Calculated properties

tetragonal CaNiZnP<sub>2</sub> (space group I-4m2); rVV10; density of states within about 0.4 eV of the Fermi level 0.421 states/eV per atom
WS2 (space group P63/mmc), sheet, 5 layers; PBE+D3(BJ); computed band gap 0.99 eV [measured: WS2 (2H monolayer, P63/mmc): optical gap = 2.02 eV (monolayer, film, 80 K, photoluminescence)]
xenotime-type lutetium orthoarsenate, Mo<sub>As</sub> center, 1/8 substitution; DFT (PBE) (remark: doubtful: it includes the strain energy of another functional's geometry); substitution energy -2.19 eV
BaIn4 (space group I4/mmm), (100) surface, 7.4 Å film; DFT (PBEsol); computed band gap 0.00 eV